Computed values

Within SevenNet-l3i5+D3(BJ) (machine-learned potential), orthorhombic Br3F [Cmc2_1] is found to have a V/N of 25.8 A^3/atom.
rhombohedral MnFeCo4Ga2 [R3m] (biaxial ε_∥ = +2.4%, (11-20) plane) was studied in r²SCAN, where its V/N equals 11.9 A^3/atom.
NbSi7C3Ge5 [R3m] was studied in GGA-PBEsol, where its V/N equals 17.0 A^3/atom.
orthorhombic CaYCo2Ga [Imm2] was studied in MACE-MPA-0 (machine-learned potential), where its V/N equals 18.7 A^3/atom.
Within GGA-PBEsol, trigonal ordered Sc0.5In0.5N [P3m1] (uniaxial strain ∥ [0001]: -2.4%) is found to have a V/N of 14.4 A^3/atom.
Within SG4, rhombohedral CdInAsTe [R3m] is found to have a V/N of 31.0 A^3/atom.
Ga2Al2AsSb3 [Fmm2] was studied in PET-OMat-S (machine-learned potential), where its V/N equals 28.4 A^3/atom.
Within OFR2, tetragonal PtAg3 [I4/mmm] is found to have a V/N of 16.3 A^3/atom.
Within GGA-PBEsol, CmS2 [P21/m] is found to have a V/N of 19.6 A^3/atom.
Within GGA-PBEsol, orthorhombic Li2SiO3 [Cmc2_1] is found to have a V/N of 9.8 A^3/atom. Experimentally, it has a volume of 9.84 Å³/atom (diffraction).
Within MACE-MPA-0 (machine-learned potential), orthorhombic BaCe2O4 [Cmcm] is found to have a V/N of 17.5 A^3/atom.
SrLaPSe [R3m] was studied in r²SCAN, where its V/N equals 29.6 A^3/atom.